Simulation summary

With PBEsol, we obtain for BaAg₂SiSe₂S₂ [Fmm2, orthorhombic] an atomic volume of 23.7 A^3/atom. With PBEsol, we obtain for Sn₄Ge₃PbSi₂ [R3m, rhombohedral] an atomic volume of 28.6 A^3/atom. Calculations on Sn2PtS6 [P-3m1] with rVV10 yield an atomic volume of 22.0 A^3/atom. Calculations on cubic inverse perovskite Ca₃GeO with r2SCAN+D3(BJ) yield an atomic volume of 20.6 A^3/atom. Measurements on Ca3GeO (Pm-3m) find a volume of 21.14 Å³/atom (diffraction). With r2SCAN, we obtain for Zr₂SnN [P6₃/mmc, hexagonal] an atomic volume of 17.3 A^3/atom. Calculations on Cu2ZnSnSe3Te [Cm] (-1.2% biaxial strain in the (001) plane) with PET-MAD-S 1.6 (machine-learned potential) yield an atomic volume of 24.3 A^3/atom. Calculations on YGaO₂S [P4mm, tetragonal] with PBEsol yield an atomic volume of 15.2 A^3/atom. With r2SCAN+D3(BJ), we obtain for CaGa₂SiN₄ [I4̄2m, tetragonal] (6 GPa) an atomic volume of 11.1 A^3/atom. With r2SCAN+SOC, we obtain for Sc₄MgAg [P4/mmm, tetragonal] an atomic volume of 23.0 A^3/atom. Calculations on Ca₂SiGe₃O₁₀ [P1̄, triclinic] with r2SCAN yield an atomic volume of 10.9 A^3/atom. With WC, we obtain for Mg₄ZnCdO₆ [C2/m, monoclinic] an atomic volume of 10.2 A^3/atom. With BEEF-vdW, we obtain for Ta₂Cu₃IrAl₂ [P4mm, tetragonal] an atomic volume of 14.5 A^3/atom. With HSE06, we obtain for In₂Al₃GaAs₄P₂ [Cm, monoclinic] (4 GPa) an atomic volume of 22.7 A^3/atom. Calculations on CsCl-type cesium hydride with r2SCAN yield an atomic volume of 27.7 A^3/atom. In experiments on CsH (Fm-3m), the volume is 32.40 Å³/atom (diffraction). Calculations on Ga₂AlNSb₂ [P3m1, trigonal] with optB88-vdW yield an atomic volume of 23.8 A^3/atom. Calculations on Ba2GeO4 [Fddd] with AM05 yield an atomic volume of 18.6 A^3/atom. Calculations on InGaO₃ [R3c, rhombohedral] ((0001) biaxial strain, ε = +0.75%) with r2SCAN yield an atomic volume of 11.1 A^3/atom. Experiment gives unstrained InGaO3 (P63/mmc) a volume of 11.42 Å³/atom (diffraction). With r2SCAN, we obtain for KNa₂TlBr₄ [P2/m, monoclinic] an atomic volume of 31.3 A^3/atom. Calculations on SrVAsO6 [P312] with PET-OMat-S (machine-learned potential) yield an atomic volume of 13.2 A^3/atom. With WC, we obtain for wurtzite ZnTe [P63mc] an atomic volume of 27.8 A^3/atom. When it is measured, the volume is 27.59 Å³/atom (diffraction). Calculations on TaWCr2 [Fm-3m] with SOGGA yield an atomic volume of 13.8 A^3/atom. Calculations on AuO₂F₆ [P1̄, triclinic] (1 GPa) with r2SCAN+rVV10 yield an atomic volume of 12.2 A^3/atom. Measurements on AuO2F6 (P-1) at ambient pressure find a volume of 13.06 Å³/atom (diffraction). Calculations on SrMgSi [Pnma, orthorhombic] with r2SCAN yield an atomic volume of 25.3 A^3/atom. With PET-OMat-S (machine-learned potential), we obtain for Si₃Ge₂Sn [P3m1, trigonal] (-1.6% strain applied along the [0001] axis) an atomic volume of 23.5 A^3/atom. With SCAN+rVV10, we obtain for Sc₆O [P3̄1m, trigonal] (0.5 GPa) an atomic volume of 20.7 A^3/atom. Calculations on NaAsS₂ [R3̄m, rhombohedral] with PET-OMat-S (machine-learned potential) yield an atomic volume of 20.6 A^3/atom. As measured, NaAsS2 (P21/c) has a volume of 23.00 Å³/atom (diffraction). With MACE-MPA-0 (machine-learned potential), we obtain for Sr₃TiAl₂O₉ [P3̄m1, trigonal] ((0001) biaxial strain, ε = +1%) an atomic volume of 11.8 A^3/atom. Calculations on Ca₂AlVO₆ [Fm3̄m, cubic] with N12 yield an atomic volume of 10.1 A^3/atom. With BLYP, we obtain for Hf₃TiP₄ [P3m1, trigonal] (5 GPa) an atomic volume of 17.6 A^3/atom. Calculations on zirconia (ZrO₂) [C2/m, monoclinic] with r2SCAN+rVV10+SOC yield an atomic volume of 14.8 A^3/atom. As measured, ZrO2 (P21/c) has a volume of 11.72 Å³/atom (diffraction). Calculations on ZrSe2I2 [C2/m] (+1% biaxial strain in the (001) plane) with rVV10 yield an atomic volume of 33.3 A^3/atom. With AM05, we obtain for La₄Se₃O₄ [Amm2, orthorhombic] ((010) biaxial strain, ε = -0.8%) an atomic volume of 20.3 A^3/atom. As measured, unstrained La4Se3O4 (Amm2) has a volume of 21.02 Å³/atom (298 K, diffraction).